First-principles data

Q: What does r2SCAN+D3(BJ) give for ordered In₀.₇₅Ga₀.₂₅Se in P3m1, no. 156?
A: The conduction-band effective mass is 0.12 m_e.

Q: What does r2SCAN meta-GGA give for Bi₂TeO₆ in Cmce, no. 64 (+1% uniaxial strain parallel to [010])?
A: The strain energy per atom is 0.304 meV per atom and the tension-positive uniaxial stress is 1.125 GPa.

Task: estimate the HSE06 hybrid DFT result for Pb2CdHgSe4 in P3m1.
Answer: ΔHf -0.5 eV/atom

Task: estimate the r2SCAN+D3(BJ) result for C₁₆H₁₁ClO in P1, no. 1 (ε_biax = -1% in the (001) plane).
Answer: a 3.783 Å, cell parameter along the b axis 6.368 Å, cell parameter along the c axis 12.20 Å, density 1.488 g/cc, average nearest-neighbor distance 1.168 Å and shortest Cl–X distance (X in the first shell) 1.735 Å
When C16H11ClO (P1) is measured, a = 3.865, b = 6.523, c = 12.17 Å (single crystal, 100 K, single-crystal X-ray diffraction, on the paper's own axes).

Task: estimate the PET-OMat-S (machine-learned potential) result for Sr₂NiO₂ClI in I4mm, no. 107 (remark: doubtful: it relaxed to a cell whose proportions differ from the given one's by over 8%).
Answer: bulk modulus 31 GPa

Task: estimate the RPA@PBEsol result for MnCu₂Ga in Fm3̄m, no. 225 (initial space group: Fm-3m) (remark: doubtful: it includes the strain energy of another functional's geometry).
Answer: ΔHf -0.1 eV/atom

Q: What does r2SCAN+D3(BJ) give for C₃₀H₃₆Br₂N₂O₄ in P1̄, no. 2 (at a pressure of 1 GPa)?
A: The conduction-band effective mass is 3.06 m_e.

Q: What does PET-OMat-S (machine-learned potential) give for Ge3Si2C in Cm?
A: The average volume per atom is 18 Å³ per atom.

Task: estimate the DFT (PBEsol) result for Ta2Si3C2Ge3 in R3m.
Answer: ΔHf 0.4 eV/atom

Q: What does PET-OMat-S (machine-learned potential) give for RhPt5 in Cmmm?
A: The bulk modulus is 234 GPa.

Task: estimate the MEAM (force field) result for Co₄Mn₃Fe in Im3̄m, no. 229.
Answer: bulk modulus 188 GPa

Task: estimate the PET-OMat-S (machine-learned potential) result for BaRu₃Ni₂ in P6/mmm, no. 191.
Answer: elastic tensor component C44 57.27 GPa and Poisson's ratio (Voigt–Reuss–Hill average) 0.373

Q: What does DFT (PBEsol) give for Ni₃B₂ in Immm, no. 71?
A: The lowest Γ-point phonon frequency excluding acoustic modes (imaginary reported as negative) is 194.7 cm-1.

Q: What does optB88-vdW give for ordered Cd₀.₂Zn₀.₈Se in I4̄m2, no. 119 (with the lattice vectors of PbZn₄Se₅)?
A: The conduction-band effective mass is 0.07 m_e.

Task: estimate the OFR2 result for AgGaSe₂ in Ama2, no. 40 (remark: doubtful: it includes the strain energy of another functional's geometry).
Answer: ΔHf -0.4 eV/atom
In the lab, AgGaSe2 (I-42d) shows a formation enthalpy of -239.4 kJ/mol (298 K, EMF).

Task: estimate the DFT (PBEsol) result for Hg₇Se₅Te₂ in R3m, no. 160 (ε_biax = +0.75% in the (0001) plane).
Answer: strain energy per atom 0.830 meV per atom and mean biaxial stress (tension positive) 0.592 GPa

Q: What does MVS give for Ga₃AlNSb₃ in R3m, no. 160?
A: The reflectance at 589 nm is 27.73 %, the refractive index at 589 nm is 3.167, the extinction coefficient k at 589 nm is 0.406, the refractive index at 193 nm is 1.281 and the extinction coefficient k at 193 nm is 2.498.

Task: estimate the DFT (PBEsol) result for MnWP₂ in P6₃/mmc, no. 194.
Answer: average volume per atom 13 Å³ per atom

Q: What does r2SCAN+D3(BJ) give for C20H10N2 in P-1 (at 4.5 GPa)?
A: The lowest Γ-point phonon frequency excluding acoustic modes (imaginary reported as negative) is 63.53 cm-1.

Q: What does DFT (PBEsol) give for Co2NiAl5 in R-3m (at 4.5 GPa)?
A: The average volume per atom is 13 Å³ per atom.

Q: What does r2SCAN+D3(BJ) give for GeCl₃F₃Si in C2/m, no. 12 (at a pressure of 1 GPa)?
A: The conduction-band effective mass is 0.80 m_e.

Task: estimate the HSE06 hybrid DFT result for GaGeBi₂ in Fm3̄m, no. 225.
Answer: ΔHf 0.3 eV/atom

Task: estimate the r2SCAN+rVV10 result for CSe₂ in P4₂/mnm, no. 136 (at a pressure of 3 GPa).
Answer: a 5.031 Å, cell parameter along the c axis 5.644 Å, density 3.952 g/cc and average nearest-neighbor distance 1.685 Å

Task: estimate the SevenNet-l3i5 (machine-learned potential) result for Ta₃O₈ in Pmma, no. 51 (-0.75% uniaxial strain parallel to [010]).
Answer: strain energy per atom 1.227 meV per atom and tension-positive uniaxial stress -3.729 GPa

Task: estimate the PET-OMat-S (machine-learned potential) result for VRhPtPd in P4mm.
Answer: ΔHf -0.3 eV/atom

Task: estimate the HSE06 hybrid DFT result for Hf₂PbC MAX phase.
Answer: average DOS within approximately ±0.2 eV of the Fermi level 0.278 states/eV per atom

Q: What does DFT-LDA give for CBrN in R3m, no. 160?
A: The conduction-band effective mass is 1.15 m_e.

Q: What does HSE06 hybrid DFT give for Sn₇Si₂C₃ in P3m1, no. 156?
A: The average DOS within approximately ±0.4 eV of the Fermi level is 0.302 states/eV per atom.

Q: What does HSE06 hybrid DFT give for SnHgZn2S4 in I-42m?
A: The average volume per atom is 24 Å³ per atom.

Q: What does HSE06 hybrid DFT give for NdCuIn₃ in I4mm, no. 107?
A: The net magnetic moment μ is 0.6 μ_B/atom.

Q: What does DFT-LDA give for RbZnP in P6̄m2, no. 187 (remark: without LO-TO splitting)?
A: The highest optical phonon frequency at Γ is 334 cm-1.

Q: What does PET-OMAD-S (machine-learned potential) give for Ba₂CuO₃ in Immm, no. 71 (+2.4% uniaxial strain parallel to [010])?
A: The average volume per atom is 17 Å³ per atom.